First-principles data

Task: estimate the Boltzmann equation in r²SCAN+rVV10 result for AgCuHgGeTe4 [I-4] (remark: without scattering by electrons).
Answer: r2SCAN Boltzmann-transport lattice thermal conductivity anisotropy (highest/lowest direction) at 300 K 1.01, 300 K lattice thermal conductivity (LTC) in the lowest-κ direction from r2SCAN Boltzmann transport calculations 1.28 W/m·K and Tr(κL)/3 at 300 K from DFT (r2SCAN) and the Boltzmann transport equation 1.29 W/m·K

Task: estimate the r²SCAN+U, with HSE06's ε∞ result for BiNiO(AsO4) [P-1].
Answer: static k value 12.7

Q: What does Boltzmann equation in r²SCAN give for 3R-AgScO2?
A: The off-diagonal share of the lattice thermal conductivity at 300 K from r2SCAN Boltzmann transport is 0.77 %, the r2SCAN Boltzmann-transport lattice thermal conductivity anisotropy (highest/lowest direction) at 300 K is 1.31, the 300 K lattice thermal conductivity (LTC) in the lowest-κ direction from r2SCAN Boltzmann transport calculations is 21.08 W/m·K, the r2SCAN Boltzmann-equation mean phonon linewidth relative to frequency at 300 K is 3.30 % and the Tr(κL)/3 (r2SCAN, T = 300 K) is 23.2 W/m·K.

Q: What does r2SCAN give for TiO [P-62m]?
A: The square root of the Fermi-surface average of v_F² is 4.03 10⁵ m/s, the plasma frequency ωp along a is 1.89 eV, the b-axis plasma frequency is 1.89 eV and the intraband plasma frequency for c-axis polarisation is 1.96 eV.

Q: What does r2SCAN give for LiMnCl3 [R-3, #148]?
A: The atomic volume is 20.5 Å³/atom.

Task: estimate the r2SCAN result for Ca2IrO4 [P-62m, #189].
Answer: atomic volume 12.0 Å³/atom
Experimentally, it has a volume of 11.70 Å³/atom (diffraction).

Q: What does HSE06 give for praseodymium pentaphosphide [P21/m, #11] (remark: 4f levels left out)?
A: The theoretical direct gap Eg^dir is 1.44 eV.

Task: estimate the r2SCAN result for ZrRuCu [Cmcm].
Answer: modulus of rigidity (G) 52 GPa and elastic modulus (E) 142 GPa

Q: What does PBEsol give for Ga5P3Se3 [Pmm2] (temperature: 300, grain: 20)?
A: The largest principal value of the PBEsol BTE lattice thermal conductivity tensor at 300 K is 12.72 W/m·K, the directionally averaged isotopically pure lattice thermal conductivity κ_lat at 300 K from the Boltzmann transport equation with the PBEsol functional is 8.67 W/m·K, the relative contribution of four-phonon processes to the scattering of heat-carrying modes at 300 K, from the Boltzmann transport equation with the PBEsol functional is 20.0 %, the thermal-conductivity-weighted median phonon mean free path Λ50 at 300 K (Boltzmann transport, PBEsol) is 54.3 nm, the PBEsol lattice thermal conductivity κa at T = 300 K from the Peierls–Boltzmann equation is 12.72 W/m·K and the b-axis lattice thermal conductivity κ_lat at 300 K (PBEsol, phonon BTE) is 5.58 W/m·K.

Task: estimate the r2SCAN result for Sm2Fe15Al2N3 [R-3m] (remark: 4f moments left out).
Answer: max. atomic moment 2.74 μB, magnetization 1.56 T, magnitude of the spin polarisation P at the Fermi energy 28 % and energetic preference for ferromagnetism over the lowest-lying alternative ordering 121 meV per magnetic atom

Q: What does HSE06 give for CsSnSe3 [P-1, #2]?
A: The theoretical direct gap Eg^dir is 2.14 eV.

Q: What does r2SCAN give for a (3 3 1)-oriented surface of Tm4NiAl [F-43m, #216] (no spin)?
A: The surface energy σ is 1.34 J/m2.

Task: estimate the r²SCAN+rVV10 result for Sc2Se3 [Pnma].
Answer: modulus of rigidity (G) 35 GPa and elastic modulus (E) 90 GPa

Task: estimate the Boltzmann equation in r²SCAN+U result for ZnCo3Fe8O16 [P-4m2, #115].
Answer: coherence fraction κC/κL at 300 K (r2SCAN+U, BTE) 3.00 % and average phonon linewidth-to-frequency ratio at 300 K from the Boltzmann transport equation with r2SCAN+U 1.80 %

Q: What does DD-RSH-CAM with spin-orbit coupling give for CZTS [I-42m, #121]?
A: The theoretical excess of the smallest direct bandgap over the fundamental bandgap at the DD-RSH-CAM level is 0.00 eV.

Q: What does r²SCAN+rVV10 give for Ba2Rh2Sn [Immm, #71]?
A: The density ρ is 7.57 g/cc, the decomposition energy (negative if stable) is 57 meV atom⁻¹, the cohesive energy (E_coh) is 4.37 eV per atom and the DOS at the Fermi level is 0.94 per eV per atom.

Q: What does r²SCAN+rVV10 give for a (10-14)-oriented surface of YThAs2 [R-3m, #166]?
A: The E_vac − EF is 3.12 eV.

Q: What does r2SCAN give for a (1 1 2)-oriented surface of DyTaN2 [Pnma, #62]?
A: The E_vac − EF is 3.62 eV.

Q: What does HSE06 with spin-orbit coupling where it matters, averaged at 300 K, over all directions give for Li2NiO3 [C2/m]?
A: The ⟨mh*⟩ (HSE06) is 3.50 mₑ.

Q: What does r2SCAN give for Sr3Al3Ge2SbO14 [P321, #150]?
A: The compression modulus is 109 GPa.

Task: estimate the r2SCAN result for smithite AgAsS2.
Answer: magnetic moment per atom 0.00 μB/atom

Q: What does r²SCAN+rVV10 give for a (1 0 3)-oriented surface of LaSnO [P4/nmm, #129]?
A: The surface energy σ is 0.98 J/m2.

Task: estimate the r2SCAN result for ZrTi2 [P6/mmm, #191].
Answer: atomic volume 19.6 Å³/atom

Task: estimate the HSE06, on the structure from r²SCANh result for ZrNbO4 [C2/m, #12].
Answer: ion-clamped dielectric constant from the HSE06 hybrid functional 5.16

Q: What does r2SCAN give for K3BP2 [C2/c]?
A: The atomic volume is 29.0 Å³/atom.
In experiments on it, the volume is 29.20 Å³/atom (diffraction).

Task: estimate the strained cells' stresses (r²SCAN+rVV10) result for Cu2ZnGeTeS3 [P1, #1] (temperature: 900, bands: hse06, carriers: electrons, doping: 19).
Answer: P-wave modulus M as provided to AMSET 121 GPa

Task: estimate the r2SCAN result for GaAl2As3 [Cc, #9].
Answer: atomic volume 22.9 Å³/atom

Task: estimate the time-dependent r²SCAN result for SrVSe3 [P21, #4].
Answer: TDDFT principal electron energy-loss peak position 18.0 eV

Q: What does linear response in r²SCAN give for Y4ZnS3 [R-3m, #166] (spin-orbit: if heavy)?
A: The total EPC strength is 0.55.

Task: estimate the r2SCAN result for Er5Rh2O12 [C2/m].
Answer: atomic volume 12.7 Å³/atom

Q: What does r²SCAN+rVV10 give for Rb5ErO4 [Pmmn, #59]?
A: The atomic volume is 24.4 Å³/atom.

Q: What does HSE06 give for bismuth indate [Pna21, #33]?
A: The 300 K lattice thermal conductivity (LTC) along a from the Peierls–Boltzmann equation using HSE06 is 2.22 W/m·K, the lattice thermal conductivity along the b axis at 300 K from the Boltzmann transport equation with HSE06 is 2.05 W/m·K, the lattice thermal conductivity along the c axis at 300 K (BTE, HSE06) is 1.57 W/m·K, the MFP below which phonons contribute 50% of κ_lat at 300 K (HSE06, BTE) is 21.9 nm, the average lattice thermal conductivity without isotope scattering at 300 K from the Boltzmann transport equation using HSE06 is 1.95 W/m·K and the 4-phonon scattering normalised by total scattering for heat-transporting modes at 300 K (phonon Boltzmann equation, HSE06 hybrid DFT) is 22.6 %.